DFT results

We ran TM on In3Ga (space group Pm-3m) and found that its volume is 23 A^3/atom. Measurements on EuAg5 (P6/mmm) find a volume of 21.17 Å³/atom (diffraction). When EuAg5 (space group F-43m) is calculated with DFT-PBEsol, the volume is 19 A^3/atom. We ran DFT-PBEsol on Pd3Ir3GeSi2 (space group P-6) and found that its volume is 14 A^3/atom. When Mg2Cd4Se5Te (space group P3m1) is calculated with PET-OMat-S (machine-learned potential), the volume is 30 A^3/atom. Measurements on AgSbS2 (C2/c) find a volume of 23.17 Å³/atom (diffraction). When AgSbS2 (space group Pnma) is calculated with HSE06+D3(BJ), the volume is 22 A^3/atom. We ran SevenNet-0 (machine-learned potential) on Sr2LuSbO6 (space group C2/m) and found that its volume is 14 A^3/atom. We ran DFT (r2SCAN) on Ga4NAs2Sb (space group I-42m) and found that its volume is 20 A^3/atom. We ran DFT (r2SCAN) on NiPbO3 (space group R-3) and found that its volume is 15 A^3/atom. We ran MACE-MPA-0 (machine-learned potential) on Ta3MoSi2C2 (space group P3m1) and found that its volume is 13 A^3/atom. When SrPdPt2O6 (space group Cmmm) is calculated with r2SCAN+rVV10, the volume is 12 A^3/atom. We ran DFT (LDA) on KCl3 (space group R-3m) and found that its volume is 35 A^3/atom. We ran MACE-MPA-0 (machine-learned potential) on NaAlPb2O6 (space group R3) and found that its volume is 13 A^3/atom.